Calculations on WRh₂ [No. 63] with PBEsol yield a volume of 14.1 Å³ per atom.

With r2SCANh, we obtain for ThZr₂N₄ [No. 227] a volume of 15.0 Å³ per atom.

Calculations on Al₃SbTe₃ [No. 25] with r2SCAN+rVV10 yield a bulk modulus of 36 GPa.

Calculations on ZrO(SeO₃) [No. 62] with r2SCAN yield an electronic permittivity of 3.78.

With PBEsol, we obtain for the (100) surface of Zr3Cu2AlN [Fd-3m] a surface energy of 2.22 J/m².

Calculations on Sc₃BiSb₂ [No. 63] with r2SCAN yield an energy of formation of -1.03 eV per atom.

With strained cells' levels (r2SCAN, without spin-orbit coupling), we obtain for Ag₂PdO₃ [No. 8] (temperature: 900, bands: hse06, carriers: electrons, doping: 19) an electrons' deformation potential of 3.6 eV.

With Boltzmann equation in r2SCAN+U, with Mg's mass set to 58.7, we obtain for MgNiO₂ [No. 141] (temperature: 300, mass of: Mg, mass: 58.7) (remark: without scattering by spins) a lattice thermal conductivity along b at 300 K by the Boltzmann equation in r2SCAN+U, with one element's mass changed of 39.48 W/(m K) and a lattice thermal conductivity along c at 300 K by the Boltzmann equation in r2SCAN+U, with one element's mass changed of 36.76 W/(m K).

With r2SCAN, we obtain for ZrPdPt₂ [No. 63] an energy of formation of -1.06 eV per atom.

Calculations on Zr₃SnO₈ [No. 121] with r2SCAN yield an electronic permittivity by r2SCAN of 4.94.

With r2SCAN+rVV10, we obtain for Ir₄Ge₅Te₃ [No. 1] an energy of formation of -0.35 eV per atom.

With PBEsol, we obtain for FeCo₃Ga₄ [No. 229] a volume of 11.4 Å³ per atom.

With r2SCAN, we obtain for zinc silicate [No. 121] an electronic permittivity of 3.03, a lowest optical vibration at Γ of 144 cm⁻¹, a highest vibration at Γ, with the longitudinal shift of 1000 cm⁻¹ and a mean frequency of the polar vibrations of 271 cm⁻¹.

With r2SCAN+U, with independent particles, we obtain for CuFe₂PtO₄ [No. 166] a film's extinction coefficient k at 365 nm of 1.66 and a film's refractive index n at 365 nm of 2.46.

With r2SCAN with the coupling to phonons, we obtain for Zr6TaN7 [R-3] a Sommerfeld coefficient γ in r2SCAN of 23.53 mJ/(mol K²).

With r2SCAN+rVV10, we obtain for BiScSe₂ [No. 166] a shear modulus of 18 GPa and a Young's modulus of 49 GPa.

With r2SCAN, we obtain for Ti₃ON [No. 44] a density of 5.15 g/cm³, an energy above competing phases of 56 meV/atom, a cohesive energy of 6.28 eV/atom and a states at Fermi level of 0.68 per eV per atom.

With HSE06, we obtain for TiFeRhAl [No. 129] a calculated band gap of 0.00 eV.

Calculations on In₂Ga₂SnTe₄ [No. 5] (temperature: 600, bands: hse06, carriers: electrons, doping: 19) with strained cells' stresses (r2SCAN+rVV10) yield a longitudinal modulus, as AMSET was given it of 54 GPa.

Calculations on HgNiO₂ [No. 166] (temperature: 300) with Boltzmann equation in r2SCAN+U yield a mean width of the phonons, as a share of their frequency, in r2SCAN+U at 300 K of 1.4 % and a share of the lattice thermal conductivity that is tunnelling between modes at 300 K by the Boltzmann equation in r2SCAN+U of 0.60 %.

With HSE06, we obtain for ordered W₀.₅Mo₀.₅N₂ [No. 187] (temperature: 300, grain: 20) a lattice thermal conductivity along c at 300 K by the Boltzmann equation in HSE06 of 110.65 W/(m K).

Calculations on potassium hydride [No. 63] with r2SCAN yield a volume of 21.0 Å³ per atom. Measurements on KH (Fm-3m) find a volume of 23.15 Å³/atom (diffraction).

Calculations on La₂Mg [No. 139] with r2SCAN yield a largest atomic moment of 0.21 μB, a magnetisation of 0.09 T, a size of the spin polarisation at Fermi level of 16 % and a lead of parallel spins over the best other order of 20 meV per magnetic atom.

With r2SCAN+rVV10, we obtain for the (10-17) surface of Sn2AsTe [R-3m] a work function of 4.56 eV.

Calculations on ScWC [No. 216] with r2SCAN yield a volume of 14.2 Å³ per atom.

Calculations on ordered Sn₀.₅Ge₀.₅Te [No. 186] with r2SCAN+rVV10 yield a calculated least direct gap of 0.88 eV.

Calculations on cubic cadmium peroxide with r2SCAN yield a volume of 12.5 Å³ per atom.

With r2SCAN, we obtain for ScMg₈N₂ [No. 164] a bulk modulus of 59 GPa.

Calculations on the K₄Zn₂Sn₁₂Ge₉ (2 0 1) surface [No. 131] with r2SCAN (remark: may be polar) yield a surface energy of 0.67 J/m².

With r2SCAN, we obtain for La3Cu3BiSb3 [C2] a bulk modulus of 72 GPa.

Calculations on K₂HgSnTe₄ [No. 82] with r2SCAN yield an energy of formation of -0.66 eV per atom.

Calculations on BaPtSi₂P [No. 107] (spin-orbit: if heavy) with Eliashberg theory (on r2SCAN's linear response, with PBEsol's spin-orbit correction) yield a superconducting temperature by isotropic Eliashberg theory in r2SCAN, with any correction for spin-orbit coupling of 1.2 K, a superconducting temperature by anisotropic Eliashberg theory in r2SCAN, with any correction for spin-orbit coupling of 1.3 K, an electron-phonon coupling λ in r2SCAN, with any correction for spin-orbit coupling of 0.49, a logarithmic mean energy of the phonons that couple in r2SCAN, with any correction for spin-orbit coupling of 18.7 meV, a Sommerfeld coefficient γ in r2SCAN, with any correction for spin-orbit coupling of 3.94 mJ/(mol K²) and a London penetration depth without defects in r2SCAN, with any correction for spin-orbit coupling of 53 nm.